First-principles data

Q: What does HSE06 give for the (11-20) surface of In3Se in R-3m (3.9 Å film) (remark: doubtful: it includes the strain energy of another functional's geometry)?
A: The surface energy σ is 0.31 J m-2.

Task: estimate the PBEsol result for a sheet of CaI2 in R-3m (4 layers).
Answer: IP 6.65 eV

Q: What does LDA give for a tetragonal magnesium zinc telluride MgZn2Te3(100) slab in I-4m2, tetragonal (6.5 Å thick)?
A: The E_vac − E_CBM is 3.76 eV.

Task: estimate the HSE06 result for a monoclinic intermetallic IrCo7Ni2(100) slab in C2/m, monoclinic (6.2 Å thick).
Answer: density of states within about 0.2 eV of the Fermi energy 0.347 states/eV per atom, spin polarization near the Fermi level -24.37 % and maximum local spin moment 2.122 μB

Q: What does LDA give for a neutral In vacancy in a sheet of InGa3Se4 (32-atom cell, from the pure elements) (remark: doubtful: it includes the strain energy of another functional's geometry)?
A: The formation energy is 2.47 eV.

Q: What does PBEsol give for hexagonal titanium iron arsenide TiFeAs in P-62m, hexagonal?
A: The formation energy is -0.76 eV per atom.

Q: What does r2SCAN give for chalcopyrite zinc tin arsenide?
A: The mean atomic volume is 25.3 Å3/atom.
Measurements on ZnSnAs2 (I-42d) find a volume of 25.04 Å³/atom (diffraction).

Task: estimate the vdW-DF2 result for a neutral H interstitial defect in rhombohedral yttrium ruthenium oxide Y6RuO12 in R-3, rhombohedral (38-atom supercell) (remark: doubtful: the run may have ended in a false, metastable or unconverged electronic or spin state).
Answer: density of states within about 0.4 eV of the Fermi energy 0.278 states/eV per atom, spin polarization near the Fermi level 41.94 %, net magnetic moment of the simulation cell (spin only) 3.095 μB and maximum local spin moment 1.792 μB